First-principles data

S in Cmmm
functional: PBE
bulk modulus B: 86 GPa
measured: S (amorphous, glassy): bulk modulus 7.9 GPa (273 K)

HfZrTi2Si4 in Pm, +1% biaxial strain in the (001) plane
functional: PBEsol
D(E) averaged from about 0.2 eV below to about 0.2 eV above E<sub>F</sub>: 0.296 states/eV per atom

ordered Sn<sub>0.75</sub>Si<sub>1.25</sub>C in P3m1
functional: PBE
E<sub>f</sub>: 0.59 eV/atom

L21 NiRh<sub>2</sub>Sn
functional: PBE
theoretical E<sub>gap</sub>: 0.00 eV

Ba2SnTiO6 in Fm-3m, +1% biaxial strain in the (001) plane
functional: PET-OMat-S+D3(BJ) (machine-learned potential)
remark: without LO-TO splitting
highest-frequency Γ mode without LO–TO splitting: 719 cm^-1

SnZnO2 in P4mm
functional: PBE+D3(BJ)
lattice constant a: 3.888 Å
cell parameter along the c axis: 4.437 Å
ρ: 5.351 g cm⁻³
⟨d<sub>NN</sub>⟩: 2.075 Å

Cs<sub>4</sub>ZnCl<sub>6</sub> in Im-3m, at a pressure of 4.5 GPa
functional: TPSS
theoretical minimum vertical band gap: 4.525 eV

TaNi3 in Pmmn, +1.5% uniaxial strain along [001]
functional: PBE
volume per atom: 12.4 Å³ per atom
measured: unstrained TaNi3 (Pmmn): volume 12.22 Å³/atom (diffraction)

ordered In<sub>0.5</sub>Al<sub>0.25</sub>Ga<sub>0.25</sub>As in P3m1, at a pressure of 3 GPa
functional: PBEsol
volume per atom: 24.4 Å³ per atom

Rb<sub>5</sub>AuSe<sub>3</sub> in P-62m
functional: revPBE+D3(BJ)
CBM effective mass: 0.29 m0

ordered Zr<sub>0.5</sub>Hf<sub>0.5</sub>Si in Pmmm
functional: revPBE
remark: doubtful: it includes the strain energy of another functional's geometry
E<sub>f</sub>: -0.51 eV/atom

fcc Cu, (110) in-plane biaxial strain of +1.5%
functional: PET-OMAD-S (machine-learned potential)
E<sub>strained</sub> − E<sub>unstrained</sub>: 4.037 meV atom⁻¹
average in-plane normal stress (+ tensile, − compressive): 3.745 GPa

Y<sub>2</sub>Cr<sub>17</sub>C<sub>3</sub> in R-3m
functional: PBE
theoretical gap between occupied and unoccupied bands at the sampled k-points (may overestimate the band gap, reported as 0 below 0.1 eV): 0.00 eV

ordered Al<sub>0.5</sub>Ga<sub>0.5</sub>Sb in P-4m2
functional: PET-OMAD-S (machine-learned potential)
volume per atom: 28.8 Å³ per atom

WRe2S3Se3, sheet, -2% biaxial strain in its plane
functional: PET-OMAD-S (machine-learned potential)
E<sub>strained</sub> − E<sub>unstrained</sub>: 12.20 meV atom⁻¹
avg. in-plane σ<sub>2D</sub> (tension > 0): -3.402 N/m

Sc<sub>2</sub>Fe<sub>17</sub>C<sub>3</sub> in R-3m, +2.4% axial strain along [0001] at fixed cross-section
functional: PBEsol
net magnetization: 1.38 μB/atom